Calculated properties

With DFT-PBE, we obtain for RuRhCo2 (space group C2/m, #12) a minimum first-shell distance around Rh of 2.591 Å and a distance from rhodium to the furthest atom in its first coordination sphere of 2.631 Å. Calculations on Ti2TaNbAl12 (space group Pmmm, #47) (uniaxial ε_[100] = +2%, ε⊥ = 0) with SevenNet-l3i5 (machine-learned potential) yield a strain energy Es of 3.143 meV atom⁻¹ and a uniaxial stress (tension positive) of 3.115 GPa. With PET-OMat-S (machine-learned potential), we obtain for wurtzite AlN (+2.4% (11-20) biaxial strain, out-of-plane dimension fixed) (remark: without LO-TO splitting) an ω_max(Γ) of 674 cm⁻¹. As measured, AlN (F-43m) has a highest zone-centre phonon of 646 cm⁻¹ (film, infrared spectroscopic ellipsometry). Calculations on cristobalite-type BPO4 (space group I-4, #82) (uniaxial ε_[100] = +1%, ε⊥ = 0) with GW (G₀W₀@PBEsol) yield a calculated band gap Eg of 10.5 eV. Calculations on MgGe3Zn2O6 (space group P3m1, #156) (at the lattice parameters of MgSn3Zn2O6) with vdW-DF-cx (remark: doubtful) yield a conduction-band effective mass of 0.56 m₀. With PET-MAD-S 1.6+D3(BJ) (machine-learned potential), we obtain for stannite Cu2CdSnSe4 (space group I-42m) (+3% uniaxial strain along [110]) a strain energy Es of 3.702 meV atom⁻¹ and a uniaxial stress (tension positive) of 1.652 GPa. Calculations on a 2D sheet of InB2N3 (uniaxial ΔL/L0 = +0.75% along the in-plane direction orthogonal to a shortest lattice vector) with PET-OMAD-S (machine-learned potential) yield a strain energy Es of 1.118 meV atom⁻¹ and an in-plane uniaxial stress (+ tensile, − compressive) of 1.330 N/m. Calculations on InGaSeTe (space group R3m, #160) with r2SCAN+D3(BJ) yield an enthalpy of formation of -0.5 eV per atom. With DFT-PBEsol, we obtain for Ti2CuNiAl8 (space group P4/mmm, #123) a density of 3.338 g/cc, a mean nearest-neighbour (NN) spacing of 2.596 Å, a unit-cell parameter a of 6.312 Å, a c-axis lattice parameter of 5.418 Å and a ⟨dNN⟩ (Ti site, 10-fold coordination) of 2.630 Å. With DFT-PBEsol, we obtain for Ti3VO6 (space group Pm, #6) (-2% strain applied along the [010] axis) a DOS near EF (about ±0.2 eV) of 0.460 states/eV per atom, a maximum local spin moment of 0.076 μB, a strain energy Es of 3.904 meV atom⁻¹ and a uniaxial stress (tension positive) of -5.498 GPa. With DFT-r2SCAN, we obtain for Ba3Zr2O7 (space group I4/mmm) a density of 6.076 g/cc, a mean nearest-neighbour (NN) spacing of 2.263 Å, a unit-cell parameter a of 4.203 Å and a c-axis lattice parameter of 21.85 Å. Calculations on LiYPCl (space group R3m) (+1.5% biaxial strain in the (0001) plane) with AM05 yield a reciprocal of the direction-averaged inverse hole effective mass of 1.907 m₀. Calculations on Si5CGe4 (space group Imm2, #44) (+0.5% biaxial strain parallel to (001)) with MACE-MPA-0 (machine-learned potential) yield a strain energy Es of 0.277 meV atom⁻¹ and an average in-plane stress (σxx + σyy)/2 (tensile > 0) of 0.465 GPa. With WC, we obtain for RuNiAl2 (space group P4/mmm, #123) a DOS near EF (about ±0.2 eV) of 0.240 states/eV per atom and an avg. Fermi velocity vF of 6.076 10⁵ m/s. Calculations on VCr2Ta3C6 (space group P3) with SevenNet-0 (machine-learned potential) yield an enthalpy of formation of 0.0 eV per atom. Calculations on TiSnSi2O8 (space group Pmmm, #47) with DFT-PBEsol (remark: without LO-TO splitting) yield an ω_max(Γ) of 895 cm⁻¹. With DFT-HSE06, we obtain for Ge2ZrTiO6 (space group I4mm, #107) (pressurized to 5 GPa) a calculated Eg^dir of 3.430 eV. Calculations on Y3LuO6 (space group R3, #146) (+3.6% (0001) biaxial strain, out-of-plane dimension fixed) with DFT-PBE yield an average in-plane stress (σxx + σyy)/2 (tensile > 0) of 11.83 GPa. With HSE06@PBE, we obtain for a sheet of SnSe (+0.75% biaxial strain in its plane) an ionization potential (IP) of 4.6 eV. Calculations on rock-salt LaAs (space group Fm-3m, #225) (-2% biaxial strain parallel to (001)) with DFT-r2SCAN yield an average volume per atom of 29 A^3/atom. In experiments on unstrained LaAs (Fm-3m), the volume is 28.72 Å³/atom (diffraction). Calculations on Sr3HfTi2O9 (space group Cmmm, #65) with DFT-PBEsol yield an enthalpy of formation of -3.3 eV per atom. Calculations on KMnP (space group P4/nmm) (at 4 GPa) with DFT-PBE (remark: not the ground state) yield a net magnetization of 0.4 Bohr magnetons per atom. Calculations on collinsite (Ca2MgH4P2O10) (+2% biaxial strain parallel to (001)) with PBE0@PBE yield a calculated Eg^dir of 8.264 eV. Calculations on Ni4AuCuSn2 (space group R-3m, #166) (+4.5% (0001) biaxial strain, out-of-plane dimension fixed) with DFT-PBEsol yield a DOS near EF (about ±0.2 eV) of 0.587 states/eV per atom, a strain energy Es of 59.00 meV atom⁻¹ and an average in-plane stress (σxx + σyy)/2 (tensile > 0) of 13.82 GPa. Calculations on Li2InPb (space group Fm-3m, #225) (+1% biaxial strain parallel to (001)) with DFT-PBE (remark: doubtful: the k-mesh, or the interpolation on it, may be too coarse) yield a DOS near EF (about ±0.2 eV) of 0.360 states/eV per atom and an avg. Fermi velocity vF of 11.09 10⁵ m/s. Calculations on Co3Cu (space group P4/mmm) with DFT-PBEsol yield a minimum optical phonon frequency ω_min at the Γ point (imaginary modes negative) of 146.8 cm⁻¹. With DFT-r2SCAN, we obtain for KScZr2O6 (space group Pmm2) a conduction-band effective mass of 0.89 m₀. With PW91, we obtain for wurtzite CuCl (space group P63mc) (+1% biaxial strain in the (0001) plane) (remark: without LO-TO splitting) an ω_max(Γ) of 240 cm⁻¹. When unstrained CuCl (F-43m) is measured, the highest zone-centre phonon is 166 cm⁻¹ (4.2 K, inelastic neutron scattering). Calculations on CsO (space group Immm) (+3% uniaxial strain along [001], other dimensions held) with DFT-PBE yield a conduction-band effective mass of 0.61 m₀. With DFT-HSE06, we obtain for HfAsI (space group P3m1, #156) (+2% (0001) biaxial strain, out-of-plane dimension fixed) (remark: doubtful: the step to a band edge, which was taken from another method's bands, may not hold here) a calculated Eg^dir of 2.575 eV. With r2SCAN+rVV10, we obtain for Ge2V2Te5 (space group P-3m1, #164) (ordered P-3m1 structure with 43% unlike-atom pairs) (remark: doubtful) a DOS near EF (about ±0.4 eV) of 0.589 states/eV per atom and a spin polarization P close to the Fermi level of 79.98 %. Calculations on TiPtTe4 (space group P2/m) with rev-vdW-DF2 yield an average volume per atom of 27 A^3/atom.